Calculated properties

Compound & Symmetry & System & Functional & Remark & Result & experiment \\
\hline
Pb$_{3}$As$_{2}$O$_{8}$ & C2/m, #12 & cell parameters taken from Pb$_{3}$P$_{2}$O$_{8}$ & rev-vdW-DF2 & doubtful: it relaxed to a cell whose proportions differ from the given one's by over 8% & electron band mass 0.59 m_e & - \\
V$_{10}$NbW & P2/m, #10 & - & HSE06 & - & calculated E$_{g}$ 0.00 eV & - \\
Ti$_{4}$TaAl$_{5}$ & P4/mmm, #123 & - & PET-OMat-S (machine-learned potential) & - & formation energy -0.38 eV atom⁻¹ & - \\
Cs$_{2}$Se$_{5}$ & C2/m, #12 & - & PBEsol & - & Hill shear modulus 8.25 GPa; VRH-averaged elastic modulus E 21.04 GPa; VRH Poisson's ratio 0.275; aggregate compressional wave velocity V$_{P}$ 2.352 km s⁻¹; shear sound speed (polycrystalline) 1.310 km s⁻¹ & - \\
HfRh$_{4}$In$_{2}$Si & P4/mmm, #123 & +1% (001) biaxial strain & r2SCAN-L & - & electronic DOS in a window of about ±0.2 eV centered on the Fermi energy 0.535 states/eV per atom & - \\
ZnAl$_{2}$SnN$_{4}$ & Pm, #6 & +2% (001) biaxial strain & GW (G₀W₀@PBE) & - & calculated E$_{g}$ 1.75 eV & - \\
In$_{4}$AlP$_{4}$As & R3m, #160 & -1% (11$\bar{2}$0) biaxial strain & HSE06 & - & lattice parameter a 4.113 Å; lattice constant c 50.26 Å; ρ$_{calc}$ 4.596 g/cm^3; average nearest-neighbor distance 2.489 Å; minimum first-shell distance around In 2.527 Å; maximum first-shell bond length around indium 2.611 Å & - \\
Ge$_{3}$AsO$_{4}$F$_{3}$ & P1, #1 & - & HSEsol & - & calculated minimum vertical band gap 4.863 eV & - \\
FeCo$_{3}$Si$_{2}$ & Cm, #8 & Cm-ordered, unlike-pair fraction 38% & PBEsol+DMFT & - & calculated E$_{g}$ 0.00 eV & - \\
CsHP$_{2}$MoO$_{9}$ & P2$_{1}$/c, #14 & - & PBEsol & - & Hill shear modulus 10.45 GPa; VRH-averaged elastic modulus E 26.40 GPa; VRH Poisson's ratio 0.263; aggregate compressional wave velocity V$_{P}$ 3.145 km s⁻¹; shear sound speed (polycrystalline) 1.783 km s⁻¹ & - \\
HP-clinoenstatite MgSiO$_{3}$ & - & +1.8% [001]/[010] shear strain & SCAN0 & - & calculated minimum vertical band gap 7.965 eV & unstrained MgSiO3 (enstatite, Pbca): band gap 8.8 eV (300 K, normal-incidence specular reflectance) \\
Zr$_{2}$Nb$_{2}$Si$_{3}$ & C2/m, #12 & - & WC & - & electronic DOS in a window of about ±0.2 eV centered on the Fermi energy 0.449 states/eV per atom & - \\
Sr$_{2}$SnH$_{8}$ & C2/m, #12 & -1% (001) biaxial strain & PBEsol & - & average volume per atom 14.0 Å^3/atom & - \\
β-Ti & - & - & r2SCAN & - & ρ$_{calc}$ 4.620 g/cm^3; average nearest-neighbor distance 2.817 Å; lattice parameter a 3.253 Å; mean bond length between the Ti site and its 8 nearest neighbours 2.817 Å & density 4.32 g/cm³ (β, bcc, high-temperature phase, actual measurement temperature unclear), a = 3.307 Å (beta, bcc (W type), above 900 C) \\
Fe$_{2}$ZrSn$_{2}$ & I4/mmm, #139 & - & PBEsol & doubtful & electronic DOS in a window of about ±0.2 eV centered on the Fermi energy 0.787 states/eV per atom & - \\
As$_{2}$SeTe$_{2}$ & R$\bar{3}$m, #166 & - & OFR2 & doubtful: it includes the strain energy of another functional's geometry & formation energy -0.06 eV atom⁻¹ & - \\
Sr$_{2}$Si$_{3}$ & Cmcm, #63 & -1.2% (001) biaxial strain & r2SCAN & doubtful & electronic DOS in a window of about ±0.2 eV centered on the Fermi energy 0.480 states/eV per atom & - \\
Cu$_{4}$Cl$_{2}$IBr & I$\bar{4}$, #82 & - & PET-OMAD-S+D3(BJ) (machine-learned potential) & - & incompressibility 63 GPa & - \\
Au$_{2}$AgSb & P4/mmm, #123 & - & PBEsol & - & calculated E$_{g}$ 0.00 eV & - \\
Ti2VNi3 & R-3m & - & r2SCAN & - & lattice parameter a 4.823 Å; lattice constant c 11.52 Å; ρ$_{calc}$ 6.929 g/cm^3; average nearest-neighbor distance 2.491 Å; minimum first-shell distance around Ni 2.371 Å; maximum first-shell bond length around nickel 2.412 Å & - \\
Hf$_{2}$Te & Cmcm, #63 & - & HSE06 & - & electronic DOS in a window of about ±0.2 eV centered on the Fermi energy 0.383 states/eV per atom & - \\
La$_{2}$RhPt$_{3}$Ge$_{4}$ & P$\bar{4}$m2, #115 & - & PET-OMAD-S (machine-learned potential) & - & incompressibility 134 GPa & - \\
Mo2Co3Si4 & Imm2 & - & MACE-MPA-0 (machine-learned potential) & without LO-TO splitting & top zone-centre optical mode 340 cm⁻¹ & - \\
Ge$_{2}$N$_{2}$O & Imm2, #44 & +1% (100) biaxial strain & PBEsol & - & electron band mass 0.33 m_e & - \\
WTe$_{3}$Se$_{8}$ & R$\bar{3}$m, #166 & - & rMS-RPBEl & doubtful: it includes the strain energy of another functional's geometry & formation energy 0.04 eV atom⁻¹ & - \\
HfTiNb$_{2}$Se$_{2}$Te$_{6}$ & P1, #1 & - & r2SCAN+D3(BJ)-ATM & doubtful: it includes the strain energy of another functional's geometry & formation energy -0.79 eV atom⁻¹ & - \\
alpha-MnSO$_{4}$ & - & - & r2SCAN & - & directionally averaged hole effective mass (harmonic mean) 1.290 m_e; largest local magnetic moment (spin contribution) 4.599 μB & ordered moment 4.8 μB (for Mn, 4.2 K, neutron powder diffraction) \\
Ag$_{2}$InSeS$_{2}$ & Cc, #9 & +2% (001) biaxial strain & PBEsol & - & average volume per atom 24.6 Å^3/atom & - \\
InAl$_{3}$PBi$_{3}$ & Pmm2, #25 & - & PET-OMAD-S (machine-learned potential) & - & average volume per atom 29.6 Å^3/atom & - \\
pyrite-type RuS2 & Pa-3 & - & HSE06 & - & calculated E$_{g}$ 1.79 eV & band gap 1.3 eV (single crystal, optical) \\
RbKGe2H6 & Pm & - & vdW-DF3-opt2 & - & average volume per atom 16.8 Å^3/atom & - \\
Sn5SSe4 & I4/m & - & PBEsol & - & ρ$_{calc}$ 6.083 g/cm^3; average nearest-neighbor distance 2.916 Å; lattice parameter a 9.329 Å; lattice constant c 5.906 Å; mean bond length between the Sn site and its 6 nearest neighbours 2.952 Å & - \\